DFT results

| Crystal | Space group | System | Theory | Remark | Result | expt. |
|---|---|---|---|---|---|---|
| antifluorite Na₂S | Fm3̄m, no. 225 | -3% equibiaxial strain in (110) | PW91 | - | E(ε) − E(0) 9.206 meV/atom; half-trace of the in-plane stress tensor (compression negative) -1.947 GPa | - |
| rocksalt NaCl | - | -0.75% equibiaxial strain in (001) | DFT-r2SCAN | without LO-TO splitting | highest phonon wavenumber at q = 0 (without LO–TO splitting) 192 cm^-1 | NaCl (Fm-3m): highest zone-centre phonon = 164 cm⁻¹ (film, far-infrared transmission) |
| YGaN2 | P3m1 | - | GW (G0W0 from PBE) | - | calculated E_g^dir 1.848 eV | - |
| KTaSe₃ | Pm3̄m, no. 221 | - | WC | - | density of states N(E) averaged over approximately E_F ± 0.2 eV 0.425 states/eV per atom | - |